DFT results

crystal	symmetry	system	method	result	measured
strontium bismuth oxide (Sr3BiO)	Pm-3m, no. 221	-	r²SCAN	density 5.835 g/cm³; mean distance to the nearest neighbour 2.804 Å; lattice constant a 5.178 Å; mean distance from the Bi site to its 12 nearest neighbours 3.661 Å	-
ordered Cs0.75K0.25H	Pm-3m, no. 221	-	HSE	hole mass (harmonic mean over directions) 0.676 m_e; shear modulus (Hill average) 7.56 GPa; Young's modulus (Hill average) 18.23 GPa; elastic constant C11 23.36 GPa; elastic constant C12 3.83 GPa; elastic constant C44 6.36 GPa	-
CaBiAsO6	P312, no. 149	-	GGA-PBEsol	static dielectric constant 12.0	-
Ba2SnF6	Immm	-	SevenNet-0 (machine-learned potential)	formation energy -3.30 eV per atom	-
ordered In0.5Ga0.25Al0.25P	P3m1, no. 156	4 GPa	DD-r2SCANH	theoretical band gap 1.86 eV	In0.5Ga0.25Al0.25P (alloy, F-43m) at ambient pressure: band gap = 2.25 eV (disordered alloy, at direct-indirect crossover composition)
Ga3In2N4Sb	Imm2, no. 44	-	LDA	formation energy -0.31 eV per atom	-
hafnium scandium nitride (Hf2ScN)	P63/mmc, no. 194	-	GGA-PBEsol	volume 17.2 Å³ per atom	-
CsNO3 (caesium nitrate)	R3m, no. 160	-	rMS-RPBEl	volume 25.0 Å³ per atom	CsNO3 (P31): volume = 18.00 Å³/atom (diffraction)